DFT results

* Nb2TaW (F-43m): GGA-PBEsol density of states within about 0.2 eV of the Fermi level 1.044 states/eV per atom, mean Fermi velocity 6.148 10⁵ m/s, Drude plasma energy (mean over directions) 8.630 eV, resistivity times mean free path, ρλ (mean over directions) 4.842 10⁻¹⁶ Ω m²
* HfAl2 (P6/mmm): GGA-PBEsol lowest optical phonon at the zone centre (negative if imaginary) 144.1 cm⁻¹
* L10 NiCu (P4/mmm): GGA-PBEsol (remark: doubtful) density of states within about 0.2 eV of the Fermi level 1.141 states/eV per atom
* MoNiRu2 (P-6m2): PET-OMAD-S (machine-learned potential) shear modulus (Hill average) 106.5 GPa, Young's modulus (Hill average) 282.9 GPa, elastic constant C11 419.7 GPa, elastic constant C12 218.3 GPa, elastic constant C13 176.9 GPa, elastic constant C33 479.1 GPa
* AsF6Li (R-3): r²SCAN (remark: doubtful: two programs disagree under PBEsol) lattice constant a 4.887 Å [experiment: a = 5.016, c = 13.028 Å (powder XRD)]
* NaCl-type BaO: GGA-PBE calculated band gap 2.13 eV [experiment: band gap = 3.95 eV]
* fcc Ag, at p = 6 GPa: PET-OMAD-S (machine-learned potential) longitudinal speed of sound in a polycrystal 4.229 km/s, transverse speed of sound in a polycrystal 2.066 km/s, elastic Debye temperature 274.9 K [experiment: Ag (Fm-3m) at ambient pressure: longitudinal speed of sound = 3600 m/s (typical value), transverse speed of sound = 1.61 km/s (polycrystal, 295 K), Debye temperature = 215 K (representative value)]
* ScAlN2 (P3m1): GGA-PBEsol shear modulus (Hill average) 61.84 GPa, Young's modulus (Hill average) 164.6 GPa, elastic constant C11 270.6 GPa, elastic constant C12 127.2 GPa, elastic constant C13 133.1 GPa
* AuInPdSb (P3m1), lattice fixed to that of InAuCuSb: GGA-PBEsol mean distance to the nearest neighbour 2.674 Å, mean distance from the Pd site to its 8 nearest neighbours 2.700 Å
* dolomite C2CaMgO6: GGA-PBEsol lattice constant a 4.818 Å, lattice constant c 15.85 Å, density 2.882 g/cm³, mean distance to the nearest neighbour 1.480 Å, shortest distance from Mg to its first shell of neighbours 2.081 Å, longest distance from Mg to its first shell of neighbours 2.081 Å [experiment: a = 4.81, c = 16.01 Å (dolomite), density = 2860 kg/m³, or 2.86 g/cm³ (dolomite, 300 K)]
* γ-Mg2O4Si: LDA+U mean electron effective mass 0.41 electron masses
* cubic perovskite CsF3Hg: r²SCAN lattice constant a 4.597 Å, density 6.675 g/cm³, mean distance to the nearest neighbour 2.489 Å, shortest distance from F to its first shell of neighbours 2.299 Å, longest distance from F to its first shell of neighbours 2.299 Å [experiment: a = 4.57 Å (diffraction)]